GGA-PBEsol gives Al5As2P2Sb [P1] an orientationally averaged effective hole mass (harmonic average) of 0.411 m₀ and a ΔH_mix relative to Al5P3As2 (Imm2) and Al5Sb3As2 (Imm2) of 13.24 meV atom⁻¹.
GGA-PBE gives a neutral missing sodium atom in Ag6LiNa [C2/m] (calculated in a cell of 32 atoms) a mean outward relaxation of the nearest neighbours around the defect of -0.075 Å and a largest displacement of a host atom of 0.105 Å.
r²SCAN+rVV10 gives a sheet of ZrNCl [R-3m] (2 layers) an orientationally averaged effective hole mass (harmonic average) of 1.425 m₀.
PBE0@PBE predicts that GaBAl2As2Sb2 [Cm] has a computed Eg of 1.5 eV.
GGA-PBE predicts that antimony on the silicon site (site 6 of 9) in Ge5Si9 [R3m] (11.1% Sb doping) has a cell parameter a of 3.951 Å, a c-axis lattice parameter of 69.91 Å, an average distance from the dopant site to its 4 nearest neighbors of 2.727 Å and a volumetric strain based on volume per atom of 4.595 %.
HSE06+D3(BJ) gives a sheet of beta-GaSe [P63/mmc] (1 layer) a computed Eg^dir of 3.056 eV. When bulk GaSe (P63/mmc) is measured, the smallest direct gap is 1.97 eV (powder, diffuse reflectance).
r²SCAN predicts that sulfur on the nitrogen site (next to 2 Al and 4 Ga) in Al2GaN3 [I4/mmm] (substitution level 1/15) (remark: doubtful: it includes the strain energy of another functional's geometry) has a ΔE_sub of 4.4 eV.
LDA predicts that Bi2K2S6Sn [P-31m] has a static k value of 23.
GGA-PBE gives a 2D sheet of S2W [P63/mmc] (3-layer stack) a computed Eg of 1.2 eV. As measured, S2W (2H, P63/mmc) has an optical gap of 1.99 eV (monolayer, film, photoluminescence).
GGA-PBEsol gives the (100) facet of HfO4Ti [I-4m2] (slab thickness = 7.8 Å) (remark: doubtful: it includes the strain energy of another functional's geometry) a surface energy per unit area of 0.8 J/m².
GGA-PBEsol gives the (100) surface of Ga5P2As3 [Imm2] (3.9 Å film) an E_vac − E_CBM of 3.7 eV.
GGA-PBE gives B substituting for C (site 2 of 6) in NbW2Mo3C6 [P3m1] (16.7% B) a N(E) within ~0.4 eV of EF of 0.380 states/eV per atom.